compound & space group & case & measured & functional & result \\
\hline
Rh3PtGa2 & P2/m, no. 10 & (001)-plane biaxial strain: +3%, cell clamped out of plane & - & r2SCAN & near-Fermi-level density of states (DOS, window half-width ≈ 0.2 eV) 0.729 states/eV per atom; total energy per atom referenced to zero strain 35.64 meV per atom; mean in-plane stress σ∥ (positive = tensile) 12.41 GPa \\
fluorite cerium(IV) oxide & - & under uniaxial strain of -1.5% in the [001] direction & unstrained CeO2 (Fm-3m): volume = 13.20 Å³/atom (diffraction) & revTPSS & cell volume per atom 13.3 A^3/atom \\
InAl2B2N5 & Imm2, no. 44 & - & - & LDA & cell volume per atom 9.0 A^3/atom \\
TiSn3Se8 & P2/m, no. 10 & under uniaxial strain of +3.6% in the [100] direction, other dimensions fixed & - & rVV10 & wavenumber of the lowest-lying optical phonon at the Brillouin zone centre (negative if imaginary) -78.55 cm^-1 \\